DFT results

Sr (strontium) (Im-3m, No. 229) | SevenNet-l3i5 (machine-learned potential) | volume: 52 Å^3/atom; vs experiment: Sr (Fm-3m): volume = 56.32 Å³/atom (diffraction)
HgZnSeTe (R3m), (11-20) surface, 8.6 Å film | r2SCAN | theoretical band-gap energy: 1.3 eV
ReHfSi (P31m, No. 157), neutral Hf vacancy defect, 27-atom supercell | PBEsol | density of states within about 0.4 eV of the Fermi energy: 0.519 states/eV per atom
PbBr<sub>2</sub> (lead(II) bromide) (Cmce, No. 64), 2D sheet, 4 layers thick | HSE06 | theoretical band-gap energy: 3.4 eV; vs experiment: bulk PbBr2 (Pnma): band gap = 4.23 eV (from exciton spectrum)
Mn<sub>2</sub>P<sub>2</sub>As<sub>3</sub>BrCl<sub>2</sub> (Cm, No. 8) | vdW-DF-cx (remark: doubtful: it includes the strain energy of another functional's geometry) | Mn<sub>2</sub>P<sub>2</sub>As<sub>3</sub>Cl<sub>3</sub>–Mn<sub>2</sub>P<sub>2</sub>As<sub>3</sub>Br<sub>3</sub> mixing energy (P31m endmembers as reference): 1.226 meV per atom
SnSr<sub>2</sub>S<sub>4</sub> (Ama2, No. 40), neutral Sr vacancy defect (8-fold site), 28-atom supercell | LDA (remark: doubtful: the moment doesn't fit the electron count, so bands are partly filled on this k-mesh) | total spin magnetic moment of the cell: 1.505 μ_B | highest spin magnetic moment among all atomic sites: 0.182 μ_B
InAlSc<sub>4</sub>N<sub>6</sub> (C2/m, No. 12) | mBJ | hole effective mass (harmonic mean over directions): 0.638 m_0
Sc<sub>5</sub>Cl<sub>8</sub> (pentascandium octachloride) (C2/m, No. 12), 2D sheet, 1-layer | r²SCAN+rVV10 (remark: doubtful) | density of states within about 0.2 eV of the Fermi energy: 0.401 states/eV per atom
Zn<sub>12</sub>V<sub>2</sub>TiHf (I4/mmm, No. 139) | r2SCAN | formation energy: -0.1 eV per atom
Fe4HfMnO8 (F-43m) | PBEsol (remark: not the ground state) | volume: 11 Å^3/atom
Sn<sub>3</sub>SiGe<sub>4</sub> (P-43m, No. 215) | PBE | density of states within about 0.4 eV of the Fermi energy: 0.070 states/eV per atom | G<sub>H</sub>: 33.16 GPa | VRH Young's modulus: 81.62 GPa | SnGe–SiGe mixing energy (F-43m endmembers as reference): 32.11 meV per atom
SnNbSeS<sub>3</sub> (Pm, No. 6) | PBE+D3(BJ) | formation energy: -0.7 eV per atom
Ni<sub>3</sub>Pt<sub>2</sub>(001) surface (C2/m, No. 12), film thickness 8.3 Å | PBEsol | WF: 4.9 eV
SnGeSi<sub>10</sub> (P1, No. 1), neutral Si vacancy defect (site 7 of 10), 24-atom supercell, referenced to the pure elements | PBEsol (remark: doubtful: it includes the strain energy of another functional's geometry) | defect formation energy: 1.8 eV
pre-perovskite PTO (I4/m, No. 87) | PBE | theoretical largest E<sub>g</sub> near the Fermi energy: 2.421 eV | theoretical HOMO-LUMO gap: 2.421 eV
RuLaBa<sub>2</sub>O<sub>6</sub> (R-3, No. 148) | HSE06 | highest spin magnetic moment among all atomic sites: 2.192 μ_B; vs experiment: RuLaBa2O6 (P-1): ordered moment = 1.96 μB (powder, for Ru, neutron diffraction)
Hf<sub>4</sub>CN(100) surface (Cmmm, No. 65), film thickness 15.2 Å | PBE | density of states within about 0.2 eV of the Fermi energy: 0.603 states/eV per atom
InKS<sub>2</sub>(110) surface (I-42d, No. 122), film thickness 10.1 Å | PBEsol | ionization potential (IP): 5.3 eV
Sn<sub>3</sub>CuAu<sub>2</sub>(11-20) surface (R-3c, No. 167), film thickness 11.1 Å | PBEsol | average nearest-neighbor distance: 2.663 Å | z<sub>max</sub> − z<sub>min</sub> of the slab's atomic positions: 9.560 Å | shortest interatomic distance: 2.599 Å
Zn<sub>3</sub>Mg<sub>2</sub>O<sub>5</sub> (Cm, No. 8), neutral Zn vacancy defect (site 2 of 3), 30-atom supercell | PBEsol | theoretical largest E<sub>g</sub> near the Fermi energy: 1.753 eV | theoretical HOMO-LUMO gap: 0.000 eV; vs experiment: Zn0.6Mg0.4O (alloy, wurtzite, P63mc): optical gap = 4.35 eV (film, 298 K, approximate, excitonic absorption edge, barrier layers, optical transmittance)
pyrite-type SiP2 (Pa-3), (001) surface, 8.5 Å film | MS2 | density of states within about 0.2 eV of the Fermi energy: 0.036 states/eV per atom
TaWN<sub>2</sub> (P-6m2, No. 187), neutral N vacancy defect, 36-atom supercell, referenced to the pure elements | PBE (remark: doubtful: it includes the strain energy of another functional's geometry) | defect formation energy: 1.5 eV
SnGeSb2Se2Te3 (Cm), (010) surface, 11.8 Å film | PBEsol | surface energy per unit area: 0.2 J/m^2
hexagonal Na3Sb (P63/mmc) | HSE06@PBE | theoretical lowest direct band-gap energy E<sub>dir</sub>: 0.962 eV; vs experiment: band gap = 1.1 eV (α)